Calculated properties

formula; space group; system; experiment; functional; volume per atom [Å^3/atom]
KMgCuS2; P2/c, monoclinic; at 1.5 GPa; -; GGA-PBEsol; 21.6
BaScHg2Al2; P-3m1, trigonal; -; -; r²SCAN; 25.1
CuAuSn; R-3m; -; -; GGA-PBEsol; 18.7
Zr2MoAu; P4/mmm; -; -; MACE-MPA-0 (machine-learned potential); 19.2
Sc4ZrRh; P4/mmm, tetragonal; -; -; r²SCAN; 22.1
PbZnSeTe; R3m, rhombohedral; -; -; GGA-PBEsol; 32.5
Zn6Ag2B; Fm-3m, cubic; -; -; r²SCAN; 14.5
Cu3AuI4; P-43m, cubic; -; -; r²SCAN; 28.9
ZrN; P-62m; -; ZrN (Fm-3m): volume 11.99 Å³/atom (diffraction); GGA-PBEsol; 12.9
CaZrPbO5; P-1, triclinic; +1.2% uniaxial strain along [100]; -; PET-OMAD-S (machine-learned potential); 14.1
WMo2SSe5; Cm, monoclinic; -; -; optB86b-vdW; 20.1
HfTi2MoN4; P3m1, trigonal; -; -; LDA; 9.7
C2HgN2; I-42d, tetragonal; at 1 GPa; C2HgN2 (I-42d) at ambient pressure: volume 20.64 Å³/atom (diffraction); r2SCAN+D3(BJ); 18.6
Sn4CdSe5; I4/m, tetragonal; -; -; PET-OMAD-S (machine-learned potential); 25.5
luzonite Ga0.75Al0.25As; -; -; -; GFN1-xTB (tight binding); 23.4
NbSe2H; R3m; -; -; r2SCAN+D3(BJ); 16.8
MoPtAl2; P4/mmm, tetragonal; -; -; LDA; 14.2
CsMg2Cl5; C2; -; -; r2SCAN0; 32.1
GeSi2; P-3m1, trigonal; +0.5% biaxial strain in the (0001) plane; -; r²SCAN; 21.1
Rh2ZnGe; P4/mmm, tetragonal; -; -; AM05; 13.4
CuCdAlS3; Cm, monoclinic; -; -; GGA-PBEsol; 20.0
Ti3Cu4Sn2; P-62m, hexagonal; -; -; HSE06; 16.0
YNiZn4; P-6m2, hexagonal; -; -; MACE-MPA-0 (machine-learned potential); 16.0
B2AsP; R3m; 4 + 4 superlattice; -; GGA-PBEsol; 12.5